Computed values

La3Pt2 (R-3, rhombohedral), at the lattice parameters of La3Rh2 | LDA | N(E) within ~0.4 eV of EF 0.948 states/eV per atom
Pb2SnS2Te (Imm2, orthorhombic) | PET-OMat-S (machine-learned potential) | ΔHf -0.42 eV atom⁻¹
MoCoSi (F-43m, cubic) | PET-OMat-S (machine-learned potential) | lowest zone-center optical phonon frequency (negative if imaginary) 257.1 cm-1
FeCoPt6 (P4mm, tetragonal) | PBE | magnetization M 0.00 μB per atom
TaWAl10 (P312, trigonal) | PBE | ΔHf -0.17 eV atom⁻¹
BaSnHf2O6 (Pmm2, orthorhombic) | PBE | computed band gap 3.23 eV
high-temperature hexagonal CsCuCl3 (P63/mmc), at 0.5 GPa | PBE | N(E) within ~0.2 eV of EF 0.789 states/eV per atom | spin polarization near the Fermi level -97.82 % | highest spin moment of any atom 0.530 μ_B [measured: CsCuCl3 (P6122): ordered moment = 0.58 μB (for Cu, at 4.2 K, by neutron diffraction, on a single crystal)]
CsKTeCl6 (F-43m, cubic), +3% (111) biaxial strain | vdW-DF-C09 | electron band mass 0.54 m_e
VTaSe4 (Cmmm, orthorhombic) | PET-OMat-S (machine-learned potential) | ΔHf -0.59 eV atom⁻¹
LiIn5Te8 (C2) | PET-OMat-S+D3(BJ) (machine-learned potential) | ΔHf -0.36 eV atom⁻¹
Ti3SnO8 (C2/m, monoclinic) | PBEsol | volume 10.8 Å^3/atom
ZnHgSTe (P3m1) | Stillinger-Weber (force field) | lowest zone-center optical phonon frequency (negative if imaginary) 60.00 cm-1
HfTaC2 (P4/mmm, tetragonal), at the lattice parameters of TiTaC2 | SevenNet-l3i5 (machine-learned potential) | bulk modulus B0 418 GPa
Ba4Hf2ZrTiO12 (I4mm, tetragonal) | revPBE (remark: doubtful) | mh* (harmonic average over directions) 1.273 m_e
Mn2AsCl (P-6m2, hexagonal) | HSE06 | computed minimum direct band gap 1.723 eV | highest spin moment of any atom 4.276 μ_B
H2CdSiO4 (Pm) | PBEsol | electron band mass 0.33 m_e
TaWSe2Te2 (P-6m2, hexagonal) | SCAN | computed band gap 0.00 eV
HfTaSi4 (F222, orthorhombic) | PET-OMat-S (machine-learned potential) | isotropic shear modulus μ (Hill approximation) 105.9 GPa | Young's modulus (Voigt–Reuss–Hill average) 260.3 GPa
Sc2AlInN4 (Pmm2, orthorhombic), -0.8% (001) biaxial strain | PBEsol | unit cell dimension a 3.113 Å | b-axis length 4.436 Å | lattice parameter c 6.251 Å | volumetric mass density 5.535 g/cm³ | mean nearest-neighbour (NN) spacing 2.160 Å | shortest N nearest-neighbour distance 2.112 Å
filled skutterudite LaFe4P12 | PBEsol | unit cell dimension a 7.741 Å | volumetric mass density 5.255 g/cm³ | mean nearest-neighbour (NN) spacing 2.266 Å | shortest La nearest-neighbour distance 2.978 Å | d_max from La to its first coordination shell 3.352 Å [measured: a = 7.832 Å (powder), density = 5.08 g/cm³ (X-ray density, X-ray diffraction)]
YInGeSiO7 (P1), -1% biaxial strain in the (001) plane | PBE | E_strained − E_unstrained 1.771 meV per atom | mean in-plane stress σ∥ (positive = tensile) -1.931 GPa
Ge3Si3N8 (P-6), +3% biaxial strain in the (0001) plane | PBE0@PBE | computed minimum direct band gap 4.693 eV
WC-type TaC (P-6m2) | WC | N(E) within ~0.2 eV of EF 0.835 states/eV per atom | Fermi velocity averaged over the Fermi surface 3.656 10⁵ m/s
KCuH3 (I4/mcm, tetragonal), +1.2% strain applied along the [110] axis | PBEsol (remark: doubtful: the cells may differ in a second way, such as a distortion that only some of them made, so their differences needn't come from the stated change) | mean nearest-neighbour (NN) spacing 1.819 Å
2H-aluminum monophosphide | r2SCAN | bulk modulus B0 91 GPa [measured: AlP (F-43m): bulk modulus = 95 GPa]
rhombohedral potassium metaniobate, -1% (0001) biaxial strain | PBE | computed minimum direct band gap 3.407 eV
Ga3As2Sb (I-4m2, tetragonal) | PBEsol | isotropic shear modulus μ (Hill approximation) 36.49 GPa | Young's modulus (Voigt–Reuss–Hill average) 91.76 GPa | elastic tensor component C11 118.0 GPa | elastic tensor component C12 25.89 GPa | elastic tensor component C13 45.82 GPa | elastic tensor component C33 96.27 GPa
FeCoB2 (P21/m, monoclinic), +1% strain applied along the [100] axis | PBE | d_max from B to its first coordination shell 1.816 Å | mean ε_trans -0.330 %
MnFePt6 (P4/mmm, tetragonal) | PBE | N(E) within ~0.2 eV of EF 0.837 states/eV per atom | spin polarization near the Fermi level 1.72 % | highest spin moment of any atom 3.827 μ_B
La2MnCoSi2 (P-4m2), +2% biaxial strain in the (001) plane | PBE | N(E) within ~0.2 eV of EF 0.902 states/eV per atom | spin polarization near the Fermi level -20.77 % | highest spin moment of any atom 0.577 μ_B | E_strained − E_unstrained 7.608 meV per atom | mean in-plane stress σ∥ (positive = tensile) 3.051 GPa
CrMoO6, two-dimensional crystal, in-plane εxx = εyy = +1% | PBEsol (remark: doubtful) | electron affinity 7.48 eV
Ta3Nb5N8 (P3m1) | PET-OMat-S (machine-learned potential) | ΔHf -1.17 eV atom⁻¹